At the HSE level, Li3Lu2ScPt3Si3 (Imm2) shows a V/N of 15.5 Å^3/atom.
According to GGA-PBEsol, In3NAs2 (P3m1) (uniaxial strain ε = +1.5% along [0001]) has a V/N of 23.7 Å^3/atom.
At the PET-OMat-S+D3(BJ) (machine-learned potential) level, zincblende SrO shows a V/N of 21.8 Å^3/atom. As measured, SrO (Fm-3m) has a volume of 17.19 Å³/atom (298 K, diffraction).
At the SevenNet-0 (machine-learned potential) level, FePtRhGe (F-43m) shows a V/N of 14.6 Å^3/atom.
According to GGA-PBEsol, Mg2YSi2 (P4/mmm) (-1.6% biaxial strain in the (001) plane) has a V/N of 19.3 Å^3/atom.
According to r²SCAN, NbPt2 (Fd-3m) has a V/N of 16.5 Å^3/atom. In the lab, NbPt2 (Immm) shows a volume of 15.60 Å³/atom (diffraction).
At the r²SCAN level, SrAu3 (R-3m) shows a V/N of 24.1 Å^3/atom.
At the SevenNet-0+D3(BJ) (machine-learned potential) level, Zn6Se2Te3S (P1) shows a V/N of 24.8 Å^3/atom.
According to optB88-vdW, Hf2Ge (I4/mcm) has a V/N of 19.6 Å^3/atom.
At the GGA-PBEsol level, Mg2PtSi (P63/mmc) shows a V/N of 16.7 Å^3/atom. In experiments on it, the volume is 16.73 Å³/atom (diffraction).
According to r²SCAN, Pb2SeTe (Pmmn) has a V/N of 32.6 Å^3/atom.
At the r2SCAN+SOC level, TiIrGe (P-6m2) (uniaxial strain ε = -1.5% along [0001]) shows a V/N of 14.8 Å^3/atom.